First-principles data

At the r²SCAN level, the (10-1) surface of NbMoO4 (P-1) shows a surface formation energy of 1.62 J/m2.
According to G₀W₀@r2SCAN, Pb4ZrTiO12 (Cmmm) has a calculated G0W0 band gap of 2.15 eV.
At the r²SCAN level, the (102) LiBaAlAs2 surface (Fddd, #70) (remark: perhaps lowered by a distortion) shows a surface formation energy of 0.58 J/m2.
According to r²SCAN, tantalum mononitride (Pm, #6) has a density ρ of 14.60 g cm⁻³, an E_compound − E_competing phases of 28 meV atom⁻¹, an E_coh per atom of 7.70 eV per atom and a Fermi-level density of states of 0.08 per eV per atom. In the lab, TaN (hexagonal, P-62m) shows a cohesive energy of 7.8 eV per atom (atomization enthalpy at 298 K, thermochemical cycle). In the lab, TaN (phase not stated) shows a density of 13800 kg/m³.
According to r²SCAN, the (231) Nb11VSi11B surface (Amm2, #38) has a surface formation energy of 1.50 J/m2.
According to r2SCAN+D4, TiW7Se8S8 (P3m1, #156) has a magnetic moment per atom of 0.00 Bohr magnetons per atom.
According to r²SCAN, Sr3Cu2O6 (I4/mmm, #139) has an atomic volume of 13.3 Å³/atom.
At the PBEsol level, Nb3PtC2 (P63/mmc, #194) shows a compression modulus of 261 GPa.
At the evGW0 from r2SCAN level, HgZn2Si3As6 (C2) shows an E_g^dir (evGW₀) of 1.61 eV.
According to HSE06+D3, AgIn3Sb2Te2 (P-4m2) has a calculated smallest direct band-gap energy E_g,dir of 0.61 eV, a calculated band gap with SOC of 0.38 eV, a density ρ of 6.00 g cm⁻³ and an E_compound − E_competing phases of 20 meV atom⁻¹.
At the r2SCAN+rVV10 level, Tb2Ge2O7 (P1) shows an atomic volume of 12.6 Å³/atom. When Tb2Ge2O7 (P41212) is measured, the volume is 13.32 Å³/atom (diffraction).
According to r²SCAN, zinc tetracyanonickelate(II) (P42/mcm, #132) has an atomic volume of 17.8 Å³/atom.
According to r²SCAN, Ti4GaC3Sb (R3m) has a shear modulus of 107 GPa and an elastic modulus of 263 GPa.
At the r²SCAN level, spinel trinickel tetrasulfide shows a shear modulus of 51 GPa and an elastic modulus of 132 GPa.
At the r²SCAN level, Mg2Ni3Pt (R-3m, #166) shows an atomic volume of 13.8 Å³/atom.
According to G₀W₀@r2SCAN, magnesium orthovanadate (Cmce, #64) has a lowest direct QP gap from one-shot GW starting from r2SCAN of 5.87 eV and a minimum direct gap minus fundamental gap from G0W0 on top of r2SCAN of 0.00 eV. Measurements on it find an optical gap of 3.85 eV (fundamental absorption boundary, optical absorption).
According to r²SCAN, the (132) SrSc3O5 surface (Cmcm, #63) has a workfunction of 2.56 eV.
At the r2SCAN+rVV10 level, the (1-10) surface of Rh5Bi8 (P-1) shows a surface formation energy of 0.83 J/m2.
According to r²SCAN, PbBi4Si5O18 (Pm) has a high-frequency dielectric constant ε_∞ (r2SCAN) of 3.65.
According to r²SCAN, Ir2AgP2Cl (I4/mmm, #139) has a shear modulus of 35 GPa and an elastic modulus of 93 GPa.
According to r2SCAN+rVV10, TlReO4 (Pbcn) has a density ρ of 6.84 g cm⁻³, an E_compound − E_competing phases of 21 meV atom⁻¹ and an E_coh per atom of 5.26 eV per atom. When TlReO4 (phase not stated) is measured, the density is 6.89 g/cm³.
According to the study of adsorption in HSE06 (starting from r2SCAN's structures), the (001) LiCuHf2N2Se2 surface (P2/m, #10) (slab: large) has a HSE06 adsorption energy of CO of -0.95 eV.
According to r2SCAN+U, the (100) TiWO5 surface (C2, #5) (on: anion) has a ΔE_H* (anion site) of -1.05 eV.
According to r²SCAN, Mg4Be3ZnH16 (Pm) has a hole self-trapping energy of 0.55 eV and a STH level depth of 3.78 eV.
At the r²SCAN level, the (100) full-Heusler Fe2TaAl surface (spin polarisation off) (remark: may be polar) shows a surface formation energy of 3.84 J/m2.
At the r²SCAN level, lithium stannate (C2/c, #15) shows a compression modulus of 112 GPa.
At the HSE06, as a correction to r2SCAN+rVV10 level, the (100) Cs4MgSe3 surface (P-1, #2) (remark: about 0.8 eV less on a face of like energy) shows a HSE06 ionization potential of the most stable surface of 4.05 eV and an electron affinity (EA) from the HSE06 hybrid functional of 0.97 eV.
At the r2SCAN+rVV10 level, TlCuCd2S4 (Pmn21, #31) shows a magnetic moment per atom of 0.00 Bohr magnetons per atom.
According to r²SCAN, the (0001) Ti3B4C2 surface (R-3m, #166) (remark: perhaps lowered by a distortion) has a surface formation energy of 2.12 J/m2.
According to r2SCAN+U, Vac_Si[0] in Na2Ca6Mn8Si15H3O42(BO3) (P1, #1) (Si-rich) has an energy of formation of 0.78 eV.
At the r2SCAN+rVV10 level, the (010) GaAlSe3 surface (Cmc21, #36) shows a VBM depth below vacuum of 6.37 eV.
According to r²SCAN, Ta2VRe3 (P63/mmc, #194) has a shear modulus of 78 GPa and an elastic modulus of 215 GPa.